Q: What does DFT (LDA) give for a thin film exposing the (0001) face of In (around 14 angstroms thick, outermost indium swapped out for germanium)?
A: The workfunction is 4.61 eV.

Q: What does DFT (r2SCAN) give for AlGa2F9 (P-3m1) (remark: doubtful: it includes the strain energy of another functional's geometry)?
A: The formation enthalpy is -3.15 eV atom⁻¹.

Task: estimate the DFT-PBEsol result for NaLiTaNbO6 (R3).
Answer: CBM effective mass 1.15 mₑ

Task: estimate the DFT-PBEsol result for the (110) facet of TaVRu2 (P4/mmm) (film 4.1 angstroms in thickness).
Answer: average distance from each atom to its closest neighbor 2.511 Å, z_max − z_min of the slab's atomic positions 2.101 Å and min. internuclear distance 2.470 Å

Task: estimate the PBE0@PBE result for tetragonal KHF2.
Answer: calculated Eg^dir 10.25 eV

Task: estimate the DFT (r2SCAN) result for Se substituting for N (site 6 of 6) in In2GaAl3N6 (P3m1) (1 in 18).
Answer: substitution energy 2.34 eV

Q: What does SevenNet-0 (machine-learned potential) give for TiGeSi2N4O2 (P1) (remark: doubtful: the cell and its end members may not have kept one structure)?
A: The enthalpy of mixing ΔH_mix from the Cm end members GeSiN2O and TiSiN2O is 16.84 meV atom⁻¹.

Task: estimate the HSE06@PBE result for Sr2Cl2BrI (R3m).
Answer: calculated Eg^dir 5.189 eV

Task: estimate the DFT-PBEsol result for the (010) facet of TiPdSi2 (Pmc2_1) (film 9.5 angstroms in thickness).
Answer: workfunction 4.71 eV

Task: estimate the DFT-PBE result for the (0001) facet of beta-Sn3N4 (film 6.9 angstroms in thickness).
Answer: specific surface energy 1.48 J/m^2

Q: What does PBE+D3(BJ) give for Bi2Sb4Se2Te7 (Cm)?
A: The V/N is 31.0 A^3/atom.

Q: What does SevenNet-0 (machine-learned potential) give for SiGeN2O (Cc)?
A: The V/N is 13.2 A^3/atom.

Q: What does optB86b-vdW give for TiGeSi (Fdd2)?
A: The density of states within about 0.2 eV of the Fermi energy is 0.363 states/eV per atom.

Q: What does DFT-PBE give for Hf4ZrC5 (R-3m)?
A: The density of states within about 0.4 eV of the Fermi energy is 0.152 states/eV per atom.

Task: estimate the r²SCAN+rVV10 result for a 2D sheet of Sn2SSe3 (Pm) (1L) (remark: doubtful).
Answer: CBM depth below vacuum 5.38 eV

Task: estimate the rev-vdW-DF2 result for sulfur-site bromine (site 3 of 3) in Hf2ZrS3Se3 (P3m1) (site fraction 1/12).
Answer: unit cell dimension a 3.688 Å, c-axis lattice parameter 18.12 Å, ⟨dNN⟩ (dopant site, 3-fold coordination) 2.795 Å and change in average atomic volume 0.696 %

Q: What does mBJ give for Ge substituting for As in LiBeAs (P4/nmm) (1 in 8)?
A: The calculated largest spacing between adjacent energy levels near the Fermi level is 1.182 eV and the calculated E_LUMO − E_HOMO is 0.000 eV.

Task: estimate the TPSS result for the (11-20) surface of Cd3Se2Te (P3m1) (8.8 Å film) (remark: doubtful: it includes the strain energy of another functional's geometry).
Answer: specific surface energy 0.19 J/m^2

Task: estimate the DFT-PBEsol result for the (010) facet of W3Mo (Cmmm) (film 8.9 angstroms in thickness).
Answer: average distance from each atom to its closest neighbor 2.663 Å, z_max − z_min of the slab's atomic positions 6.556 Å and min. internuclear distance 2.652 Å

Q: What does DFT (r2SCAN) give for Fe substituting for Co in C15 ZrCo2 (Fd-3m) (1 in 16) (remark: doubtful: the cells may be in different spin or electronic states, so their differences needn't come from the stated change)?
A: The density of states within about 0.4 eV of the Fermi energy is 0.901 states/eV per atom and the total spin magnetic moment of the cell is 17.36 μ_B.

Q: What does DFT-PBEsol give for the (10-11) surface of BaCd2Sb2 (P-3m1) (3.7 Å film)?
A: The average distance from each atom to its closest neighbor is 2.930 Å, the z_max − z_min of the slab's atomic positions is 1.115 Å and the min. internuclear distance is 2.812 Å.

Task: estimate the DFT-PBEsol result for MnVAlB2 (C2/m).
Answer: V/N 9.4 A^3/atom

Task: estimate the DFT-PBEsol result for Pt2Ni2Pd (Cm).
Answer: density of states within about 0.4 eV of the Fermi energy 1.491 states/eV per atom, spin polarisation in the vicinity of the Fermi level -36.31 %, largest on-site spin moment 0.742 μ_B and enthalpy of mixing ΔH_mix from the C2/m end members Pt2Ni3 and Pt2Pd3 21.70 meV atom⁻¹

Task: estimate the DFT-PBEsol result for rock-salt YSb (Fm-3m).
Answer: unit cell dimension a 6.118 Å
Measurements on it find a = 6.165 Å (single crystal, 293 K, single-crystal X-ray diffraction).

Task: estimate the DFT (r2SCAN) result for Ag2CuSn (Pmm2).
Answer: density of states within about 0.4 eV of the Fermi energy 0.262 states/eV per atom

Task: estimate the DFT-PBE result for the (10-10) facet of Ta2VC3 (P-3m1) (film 10.8 angstroms in thickness).
Answer: average distance from each atom to its closest neighbor 2.068 Å, z_max − z_min of the slab's atomic positions 9.511 Å and min. internuclear distance 1.937 Å

Task: estimate the DFT (r2SCAN) result for FePtSb (P-62m).
Answer: density of states within about 0.4 eV of the Fermi energy 0.678 states/eV per atom, spin polarisation in the vicinity of the Fermi level -46.49 % and largest on-site spin moment 2.959 μ_B

Q: What does hybrid DFT (HSE06) give for Ta3SbO10 (Pm)?
A: The calculated largest spacing between adjacent energy levels near the Fermi level is 3.410 eV and the calculated E_LUMO − E_HOMO is 3.410 eV.

Q: What does PBEsol+D3 give for a 2D sheet of BiSbSe2Te (C2/m) (2 monolayers)?
A: The harmonic average of the effective mass of holes over crystal directions is 0.289 mₑ.

Task: estimate the PET-OMat-S (machine-learned potential) result for YLu3Ni4Sb4 (P-43m).
Answer: formation enthalpy -0.89 eV atom⁻¹

Task: estimate the SCAN result for the (001) facet of LaNbO4 (I4_1/a) (film 11.5 angstroms in thickness) (remark: doubtful: it includes the strain energy of another functional's geometry).
Answer: specific surface energy 0.81 J/m^2

Task: estimate the DFT-PBEsol result for neutral titanium on the zirconium site in ZrTiNbN3 (Imm2) (supercell size: 30 atoms, reference: pure elements).
Answer: formation enthalpy -0.01 eV